Simulation summary

| crystal | space group | case | functional | remark | volume per atom [Å³/atom] | measured |
|---|---|---|---|---|---|---|
| MoWS4 | P-6m2 | - | rev-vdW-DF2 | - | 17.9 | - |
| PdCoSi<sub>2</sub> | Pmc2<sub>1</sub>, No. 26 | - | SevenNet-l3i5 (machine-learned potential) | - | 13.5 | - |
| SnSi4Ge5 | R3m | - | PET-OMAD-S (machine-learned potential) | - | 22.5 | - |
| Ta<sub>2</sub>NbAl<sub>9</sub> | Fmmm, No. 69 | - | DFT-PBEsol | - | 15.8 | - |
| SnSiGe<sub>2</sub> | Cm, No. 8 | +2% (001) biaxial strain | GFN1-xTB (tight binding) | - | 25.7 | - |
| WMo<sub>2</sub>S<sub>6</sub> | P3m1, No. 156 | under uniaxial strain of -2% in the [11-20] direction | PBE+D3(BJ) | - | 17.0 | - |
| W<sub>3</sub>MoIr<sub>2</sub>Cu<sub>2</sub> | Pm, No. 6 | -1.5% (010) biaxial strain | SevenNet-l3i5 (machine-learned potential) | - | 14.4 | - |
| AlBNP | P-6m2, No. 187 | under uniaxial strain of +2% in the [11-20] direction | RPBE+D3 | - | 14.7 | - |
| Ta<sub>2</sub>S<sub>5</sub> | Pbam, No. 55 | - | DFT-r2SCAN | - | 26.4 | - |
| tetragonal chromium monoboride | - | under uniaxial strain of -1% in the [100] direction | DFT-PBEsol | - | 8.1 | unstrained CrB (Cmcm): volume = 8.55 Å³/atom (diffraction) |
| Zn4WO7 | F-43m | - | SevenNet-l3i5 (machine-learned potential) | - | 13.7 | - |
| cubic tripotassium bismuthide | - | - | PET-MAD-S 1.6 (machine-learned potential) | - | 39.5 | K3Bi (P63/mmc): volume = 45.17 Å³/atom (diffraction) |
| tyrrellite (CuCo<sub>2</sub>Se<sub>4</sub>) | - | - | SevenNet-l3i5 (machine-learned potential) | - | 18.0 | - |
| LuMn<sub>4</sub>As<sub>2</sub> | P4<sub>2</sub>/mnm, No. 136 | - | DFT-PBE | - | 14.3 | - |
| Ni<sub>3</sub>Sn<sub>2</sub>Sb<sub>2</sub> | C2/m, No. 12 | under uniaxial strain of +0.5% in the [001] direction | PET-OMat-S (machine-learned potential) | - | 18.5 | - |
| K<sub>2</sub>TaSbO<sub>6</sub> | Fm-3m, No. 225 | - | DFT-PBE | - | 13.0 | - |
| Al<sub>2</sub>NAs | Pmn2<sub>1</sub>, No. 31 | under uniaxial strain of +1% in the [100] direction | DFT (LDA) | - | 15.1 | - |
| L10 iron palladium | - | under 7.5 GPa pressure | DFT-PBE | - | 13.4 | - |
| SnPb<sub>3</sub>Se<sub>4</sub> | Cmmm, No. 65 | - | GFN1-xTB (tight binding) | - | 24.9 | - |
| CdMnZnS<sub>3</sub> | Imm2, No. 44 | - | DFT-PBEsol | not the ground state | 21.6 | - |
| Co<sub>2</sub>Ag<sub>2</sub>AlAs | P3m1, No. 156 | under uniaxial strain of +1.5% in the [0001] direction | optB86b-vdW | - | 15.0 | - |
| barium titanium trisulfide | P3m1, No. 156 | - | MACE-MPA-0 (machine-learned potential) | - | 24.4 | BaTiS3 (P63/mmc): volume = 22.92 Å³/atom (diffraction) |
| In<sub>3</sub>Ga | Cmmm, No. 65 | under 3 GPa pressure | DFT (LDA) | - | 21.9 | - |
| L12 PtNi<sub>3</sub> | - | - | MS2 | - | 11.7 | - |
| elpasolite Cs<sub>2</sub>NaScBr<sub>6</sub> | - | - | PET-OMAD-S (machine-learned potential) | - | 33.1 | - |
| Ge<sub>2</sub>SbAuTe<sub>5</sub> | P3m1, No. 156 | +2% (0001) biaxial strain | PET-OMat-S (machine-learned potential) | - | 28.5 | - |
| TaNb<sub>5</sub>AsP<sub>5</sub> | Cm, No. 8 | - | PET-MAD-S 1.6 (machine-learned potential) | - | 16.2 | - |
| TaWCN | Pmm2 | -1% biaxial strain in the (001) plane | DFT-PBEsol | - | 10.4 | - |
| HfSnS2Se2 | P3m1 | -1.2% biaxial strain in the (0001) plane | PBE+D3(BJ) | - | 23.1 | - |
| Ge<sub>4</sub>SnC<sub>3</sub> | P3m1, No. 156 | - | PET-OMAD-S (machine-learned potential) | - | 15.5 | - |
| Sn<sub>6</sub>SSe<sub>2</sub>Te<sub>3</sub> | C2/m, No. 12 | - | PET-OMAD-S (machine-learned potential) | - | 28.1 | - |
| SrMnPbBi | I4/mmm, No. 139 | - | MACE-MPA-0 (machine-learned potential) | not the ground state | 30.1 | - |